We ran SevenNet-0 (machine-learned potential) on orthorhombic In2AgLiSe4 [Aem2] and found that its vt (polycrystal) is 1.380 km/s and its ΘD (elastic) is 152.1 K.
We ran MACE-MPA-0 (machine-learned potential) on monoclinic Sr2BaS3 [C2/c] and found that its vt (polycrystal) is 2.784 km/s and its ΘD (elastic) is 295.8 K.
We ran GGA-PBEsol on orthorhombic TiYNO2 [I2_12_12_1] and found that its vt (polycrystal) is 4.305 km/s and its ΘD (elastic) is 636.7 K.
When YCu [Cmcm] is calculated with HSE, the vt (polycrystal) is 1.978 km/s and the ΘD (elastic) is 236.0 K. Experimentally, YCu (Pnma) has a Debye temperature of 260 K (calorimetric, calorimetry 2-80 K).